When AuCu7O4 (P2/m) is calculated with DFT-PBEsol, the directionally averaged hole effective mass (harmonic mean) is 0.329 mₑ.
When trigonal HfZr3Nb2N6 (P3m1, trigonal) (-0.5% biaxial strain in the (0001) plane) is calculated with DFT-PBEsol, the unit-cell parameter a is 3.163 Å, the unit-cell parameter c is 15.54 Å, the ρ_calc is 8.904 g/cm^3, the mean NN distance is 2.229 Å, the shortest Hf–X distance (X in the first shell) is 2.226 Å and the longest Hf–neighbour distance in the first coordination sphere is 2.228 Å.
We ran r2SCAN+D3(BJ) on rutile stannic oxide (remark: doubtful: it includes the strain energy of another functional's geometry) and found that its relative energy vs. the P6222 polymorph is -579.0 meV per atom.
We ran DFT-PBE on tetragonal PbSrZr2O6 (P4/mmm, tetragonal) (remark: doubtful: it includes the strain energy of another functional's geometry) and found that its E_form is -3.01 eV/atom.
We ran DFT-PBE on tetragonal LiZn2InSe4 (I-42m, tetragonal) (at 0.5 GPa) and found that its volume is 24.8 Å³ per atom.
We ran DFT-PBE on monoclinic Nb2O5 (niobium(V) oxide) (P2/m, monoclinic) and found that its calculated Eg^dir is 2.507 eV. In the lab, Nb2O5 (orthorhombic, Pbam) shows a band gap of 3.5 eV.
When monoclinic ScCu2InO4 (C2/m, monoclinic) (-1.5% biaxial strain in the (010) plane) is calculated with SevenNet-l3i5 (machine-learned potential), the strain-induced change in total energy is 5.192 meV per atom and the mean in-plane stress (negative in compression) is -4.098 GPa.
We ran GFN1-xTB (tight binding) on hexagonal SiC (silicon carbide) (P6_3/mmc, hexagonal) and found that its volume is 15.5 Å³ per atom. As measured, SiC (R3m) has a volume of 10.33 Å³/atom (diffraction).
When triclinic Si3GeN4SeO (P1, triclinic) (+1.5% biaxial strain in the (100) plane) is calculated with DFT-PBEsol (remark: doubtful: the cell isn't fully relaxed), the calculated band-gap energy is 3.45 eV.
When hexagonal TiCoGe (P-62m, hexagonal) is calculated with DFT-PBEsol, the total magnetic moment per atom is 0.05 μB per atom.
When rock-salt ZnO (Fm-3m) (-2% biaxial strain in the (111) plane) is calculated with TPSS, the calculated band-gap energy is 0.96 eV. When unstrained ZnO (phase not stated) is measured, the band gap is 3.37 eV (direct, bulk, approximate).
When LiC12 (P6/mmm) (+2.4% uniaxial strain along [1-100], other dimensions held) is calculated with GFN1-xTB (tight binding), the mean density of states in a window of roughly ±0.4 eV centred on EF is 0.115 states/eV per atom, the strain-induced change in total energy is 14.95 meV per atom and the σ (uniaxial, tension positive) is 22.79 GPa.